Computed values

Sn3Ge4Si3 (space group Cm) | DFT (LDA) | volume 24.3 Å³ per atom
hexagonal HfMoN2 (space group P-6m2, No. 187) | DFT-PBE | volume 11.0 Å³ per atom
t-zirconium oxide | rigid-ion Morse (force field) (remark: doubtful) | volume 11.0 Å³ per atom [experimental value: volume 11.16 Å³/atom (diffraction)]
orthorhombic TiGe2O6 (space group C222, No. 21) | MACE-MPA-0 (machine-learned potential) | volume 18.0 Å³ per atom
tetragonal InGa2Sb3 (space group I-4m2, No. 119) | PET-OMat-S (machine-learned potential) | volume 32.1 Å³ per atom
InW3 (space group Fm-3m) | PET-MAD-S 1.6 (machine-learned potential) | volume 16.9 Å³ per atom
triclinic Cd6Zn4S6TeSe3 (space group P1, No. 1) | Stillinger-Weber (force field) | volume 24.4 Å³ per atom
cubic KPb2 (space group Fd-3m, No. 227) | vdW-DF-cx (remark: doubtful: the k-mesh, or the interpolation on it, may be too coarse) | volume 34.7 Å³ per atom [experimental value: KPb2 (P63/mmc): volume 34.44 Å³/atom (diffraction)]
CaInAlO4 (space group R3m) | MACE-MPA-0 (machine-learned potential) | volume 13.0 Å³ per atom
Mg4SnSiGe2O12 (space group P1) | rigid-ion Morse (force field) | volume 11.2 Å³ per atom
monoclinic indium monoselenide (space group C2/m, No. 12) | PET-OMat-S+D3(BJ) (machine-learned potential) | volume 25.2 Å³ per atom
orthorhombic NiAl2 (space group Immm, No. 71) | DFT-PBE | volume 13.5 Å³ per atom
orthorhombic Ba5SrGaBiO2 (space group Pmm2, No. 25) | DFT-PBE | volume 32.0 Å³ per atom
cubic Mo6CoAl (space group Pm-3, No. 200) | MACE-MPA-0 (machine-learned potential) | volume 15.0 Å³ per atom
monoclinic Sb4Se3S3 (space group Cm, No. 8) | PBE+D3(BJ) | volume 25.0 Å³ per atom
monoclinic TiSnSe4 (space group C2/m, No. 12) | rev-vdW-DF2 | volume 24.7 Å³ per atom
monoclinic Cd4Hg2SeSTe4 (space group C2, No. 5) | Stillinger-Weber (force field) | volume 31.3 Å³ per atom
dhcp La (space group P63/mmc) | DFT-PBE | volume 37.4 Å³ per atom [experimental value: volume 37.42 Å³/atom (diffraction)]
cubic Si5Ge3 (space group P-43m, No. 215) | DFT-PBE | volume 21.6 Å³ per atom
orthorhombic Fe2CoNi (space group Pmmm, No. 47) | MACE-MPA-0 (machine-learned potential) | volume 11.5 Å³ per atom
diamond cubic silicon | DFT (LDA) | volume 19.6 Å³ per atom [experimental value: volume 20.02 Å³/atom (diffraction)]
trigonal Al2SbAs (space group P3m1, No. 156) | DFT-PBEsol | volume 26.0 Å³ per atom
trigonal InAlPAs (space group P3m1, No. 156) | GFN1-xTB (tight binding) | volume 23.6 Å³ per atom
monoclinic In5GaAl2P6Sb2 (space group Pm, No. 6) | DFT-PBEsol | volume 25.4 Å³ per atom